(110) zinc-blende SiGe surface, 4.0 Å film, hydrogen-capped by PBE => surface energy referenced to the bulk and molecular H<sub>2</sub> 0.216 J/m²
SnGe<sub>2</sub>Si<sub>5</sub> (space group #160), Ga on the Sn site, 1 in 4 by PBE => a 3.990 angstrom, relative change in mean atomic volume -1.533 %
SnSi<sub>2</sub>Ge<sub>3</sub> (space group #156) by r2SCAN => average volume per atom 24 Å³/atom
BeTa2 (space group I4/mcm), (101) surface, 9.4 Å film by PBEsol => DOS within ~0.2 eV of E<sub>F</sub> 0.802 states/eV per atom
zinc-blende InBi, Pb on the In site, 1 in 16 by r2SCAN => a 6.785 angstrom, average distance from the dopant site to its 4 nearest neighbors 3.045 angstrom, relative change in mean atomic volume 1.211 %
Zr<sub>3</sub>CN<sub>2</sub> (space group #164), neutral N on the C site, 24-atom cell, from the pure elements by PET-OMat-S (machine-learned potential) => formation enthalpy -1.7 eV
(100) TiSi surface (space group #65), 10.9 Å film by PBE => DOS within ~0.2 eV of E<sub>F</sub> 0.637 states/eV per atom
Al<sub>2</sub>TeSe, freestanding sheet by rSCAN => calculated E<sub>gap</sub> 1.8 eV
CuAu-type InGaP<sub>2</sub>, neutral In monovacancy, 32-atom cell by PBEsol (remark: doubtful: the moment doesn't fit the electron count, so bands are partly filled on this k-mesh) => calculated largest gap near E<sub>F</sub> 0.554 eV, calculated HOMO-LUMO energy gap ΔE<sub>HL</sub> 0.000 eV; vs experiment: undoped InGaP2 (alloy, F-43m): band gap 1.9 eV (295 K)
Ta2NbGe4Si2 (space group C222) by r2SCAN => DOS within ~0.2 eV of E<sub>F</sub> 0.357 states/eV per atom
NaLiCu2Hf4Se10 (space group Amm2) by revPBE (remark: doubtful: it includes the strain energy of another functional's geometry) => ΔH<sub>f</sub> -1.1 eV/atom
VWSi<sub>4</sub> (space group #65) by r2SCAN => DOS within ~0.2 eV of E<sub>F</sub> 0.305 states/eV per atom
(11-20) Al<sub>2</sub>PAs surface (space group #160), 9.9 Å film by PW91 (remark: doubtful: it includes the strain energy of another functional's geometry) => surface energy γ 0.8 J/m²
PtPd<sub>3</sub>Ge<sub>2</sub>Si<sub>2</sub> (space group #6) by LDA => ΔH<sub>f</sub> -0.6 eV/atom
(001) CrNb<sub>2</sub>CN<sub>2</sub> surface (space group #71), 9.2 Å film by SevenNet-l3i5 (machine-learned potential) => surface energy γ 1.9 J/m²
Pb<sub>3</sub>ZrTi<sub>2</sub>O<sub>9</sub> (space group #99), neutral Pb monovacancy (site 3 of 3), 30-atom cell by PBE (remark: doubtful: the moment doesn't fit the electron count, so bands are partly filled on this k-mesh) => calculated largest gap near E<sub>F</sub> 1.604 eV, calculated HOMO-LUMO energy gap ΔE<sub>HL</sub> 0.000 eV
PdNiSi<sub>2</sub> (space group #11) by rev-vdW-DF2 (remark: doubtful: the k-mesh, or the interpolation on it, may be too coarse) => DOS within ~0.2 eV of E<sub>F</sub> 0.309 states/eV per atom
GaBAl<sub>6</sub>N<sub>8</sub> (space group #6) by PBEsol => average high-frequency dielectric constant 4.829, orientationally averaged refractive index in the long-wavelength limit 2.197
Ga<sub>4</sub>Se<sub>3</sub>S (space group #8), freestanding sheet, 1 layer by LDA (remark: doubtful) => VBM depth below vacuum 5.9 eV
(110) TiVN<sub>2</sub> surface (space group #123), 10.3 Å film by PET-OMat-S (machine-learned potential) => surface energy γ 0.9 J/m²
LaFeSi (space group #129) by PBE => DOS within ~0.4 eV of E<sub>F</sub> 0.857 states/eV per atom
SnGeBi<sub>4</sub>Te<sub>8</sub> (space group #12), freestanding sheet, 2 layers by HSE06@PBE => CBM depth below vacuum 4.2 eV
Zn<sub>2</sub>Al<sub>5</sub> (space group #12), Hg on the Zn site, 1 in 10 by PBE => substitution energy 0.5 eV
Ru<sub>2</sub>CoCuAl<sub>8</sub> (space group #123) by PET-OMat-S (machine-learned potential) => VRH shear modulus G 69.28 GPa, E<sub>VRH</sub> 172.9 GPa, highest phonon frequency at q = 0 for the cell used in the calculation 444.2 cm-1